DFT results

formula  space group  system  lab value  functional  result
cotunnite-type strontium dihydride  Pnma  -  SrH2 (P63/mmc): bulk modulus = 42.4 GPa (extrapolated to zero pressure from above about 7 GPa, at room temperature, by x-ray diffraction under compression, on a powder)  MACE-MPA-0 (machine-learned potential)  bulk modulus 34 GPa
KSrI<sub>3</sub>  P4/mbm  -  -  r2SCAN meta-GGA  volume 48.9 Å³ per atom
CuAlCr<sub>4</sub>S<sub>8</sub>  F-43m  -  -  HSE06 hybrid DFT  net magnetic moment 0.86 μB per atom
In<sub>2</sub>PI  P-6m2  at 4 GPa  -  rev-vdW-DF2  volume 29.9 Å³ per atom
HfRuB  P-62m  lattice fixed to that of HfFeB  -  DFT (PBEsol)  mean distance to the nearest neighbour 2.311 Å; mean distance from the Ru site to its 12 nearest neighbours 2.540 Å
Pb<sub>2</sub>CaCl<sub>6</sub>  I4/mmm  -  -  DFT (PBE)  lattice constant a 5.566 Å; lattice constant c 17.74 Å; density 4.032 g/cm³; mean distance to the nearest neighbour 2.790 Å
CuInBr<sub>4</sub>  C2/m  -  -  MACE-MPA-0+D3(BJ) (machine-learned potential)  volume 26.5 Å³ per atom
InGaAl2Sb4  Pmm2  at 3 GPa  -  DFT (PBEsol)  mean electron effective mass 0.13 electron masses
lithium indium ditelluride (LiInTe<sub>2</sub>)  R3m  +2% equibiaxial strain in (0001), other strain components zero  -  PET-OMat-S+D3(BJ) (machine-learned potential)  energy relative to the unstrained cell 5.321 meV/atom; mean in-plane stress, positive in tension 1.296 GPa
Hf<sub>3</sub>Nb<sub>3</sub>CN<sub>5</sub>  P4mm  -  -  DFT (PBEsol)  formation energy -1.45 eV per atom
GeSi<sub>2</sub>O<sub>6</sub>  C2  +2% biaxial strain parallel to (001)  -  PBE+D3(BJ)  calculated band gap 4.51 eV
L12 TiPd<sub>3</sub>  Pm-3m  -  -  DFT (PBEsol)  bulk modulus 209 GPa
rock-salt tin monoarsenide  -  -  -  r2SCAN meta-GGA  volume 23.8 Å³ per atom
Al  Fm-3m  -  volume = 16.60 Å³/atom (diffraction)  r2SCAN meta-GGA  volume 15.9 Å³ per atom
δ2-molybdenum mononitride  -  at 10 GPa  MoN (P63mc) at ambient pressure: volume = 10.01 Å³/atom (diffraction)  PET-MAD-S 1.6 (machine-learned potential)  volume 9.7 Å³ per atom
Fe<sub>2</sub>Pt<sub>3</sub>Ni<sub>3</sub>  Pmm2  +0.8% biaxial strain parallel to (001)  -  DFT (PBEsol)  net magnetic moment 1.19 μB per atom
tungsten monocarbide (WC)  P6<sub>3</sub>mc  +1.2% biaxial strain parallel to (0001)  unstrained WC (P-6m2): volume = 10.32 Å³/atom (diffraction)  DFT (PBE)  volume 12.3 Å³ per atom
rhombohedral dibismuth triselenide  R-3m  -  Bi2Se3 (R-3m): Young's modulus = 70 GPa (film, on c-plane sapphire, approximate, Berkovich nanoindentation)  GFN1-xTB (tight binding)  shear modulus (Hill average) 16.65 GPa; Young's modulus (Hill average) 44.26 GPa; elastic constant C11 82.46 GPa; elastic constant C12 33.41 GPa; elastic constant C13 30.90 GPa; elastic constant C33 47.89 GPa
LiC  Immm  -  -  DFT (PBEsol)  longest distance from C to its first shell of neighbours 1.259 Å
ordered Hf<sub>0.5</sub>Zr<sub>0.5</sub>N  P4/mmm  -  -  PET-OMAD-S (machine-learned potential)  elastic constant C44 107.0 GPa; Poisson's ratio (Hill average) 0.259; longitudinal speed of sound in a polycrystal 6.492 km/s; transverse speed of sound in a polycrystal 3.701 km/s; elastic Debye temperature 541.6 K
CoNiAl2  Cmmm  +1% biaxial strain in the (001) plane  -  PET-OMat-S (machine-learned potential)  energy relative to the unstrained cell 1.333 meV/atom; mean in-plane stress, positive in tension 1.862 GPa
hexagonal barium titanium trisulfide  P6<sub>3</sub>/mmc  +0.5% [1-100] uniaxial strain  unstrained BaTiS3 (P63/mmc): volume = 22.92 Å³/atom (diffraction)  DFT (PBE)  volume 23.5 Å³ per atom
TlI-type AgCl  Cmcm  -  AgCl (Fm-3m): volume = 21.33 Å³/atom (diffraction)  DFT (PBE)  volume 21.3 Å³ per atom
Li<sub>6</sub>HgCl<sub>8</sub>  Fm-3m  -  -  MACE-MPA-0 (machine-learned potential)  bulk modulus 33 GPa